pseudobrookite-type TiSc2O5 | DD-r²SCANH | calculated bandgap: 5.76 eV
Sc3ON (space group Fddd, No. 70) | r2SCAN | magnetic moment per atom: 0.00 μ_B/atom
In7Ni9Se4 (space group R-3m, No. 166) | r²SCAN+rVV10 | ρ: 8.22 g/cm3 | ΔE vs. competing phases: 14 meV per atom | energy of cohesion: 3.99 eV per atom | DOS at EF: 0.56 per eV per atom
Cu12MgAl3S15Cl (space group R3m) | r²SCAN, from the optical spectrum | intraband plasma frequency: 2.34 eV
ZrSc6N7 (space group I4/mmm, No. 139) | r2SCAN | magnetic moment per atom: 0.00 μ_B/atom
InRbTe2 (space group I4/mcm, No. 140) | r²SCAN+rVV10 | ρ: 5.27 g/cm3 | ΔE vs. competing phases: -83 meV per atom | energy of cohesion: 3.02 eV per atom
Mn16Ge3SbTe8 (space group Cmmm, No. 65) | r2SCAN | ρ: 5.25 g/cm3 | ΔE vs. competing phases: 46 meV per atom | energy of cohesion: 3.38 eV per atom | DOS at EF: 0.32 per eV per atom
ZnSb3O8 (space group P-421m, No. 113) | r2SCAN | reflectance contrast between polarisations at 633 nm: 9 points | ⟨ε2^inter⟩ (λ = 800–2500 nm): 1.9 | spectrally averaged (700–1350 nm) volume-normalised absorption of a small nanosphere in water: 9.4 μm² per μm³ | spectrally averaged (400–700 nm) volume-normalised absorption of a small nanosphere in water: 5.3 μm² per μm³
HgCu2Rb4O4 (space group Pmna, No. 53) | r²SCAN+U | volume per atom: 22.8 A^3/atom
LiN2 (space group R-3m), spin-orbit: if heavy | isotropic Eliashberg theory in r²SCAN | Tc (iso. Eliashberg, r2SCAN, incl. any SOC correction): 4.4 K
Cd2Hg(10-12) slab (space group P63/mmc, No. 194) | r²SCAN+rVV10 | electron work function: 4.20 eV
Au3Y3Sb4 (space group I-43d, No. 220) | r2SCAN | volume per atom: 24.3 A^3/atom; vs experiment: volume = 23.66 Å³/atom (diffraction)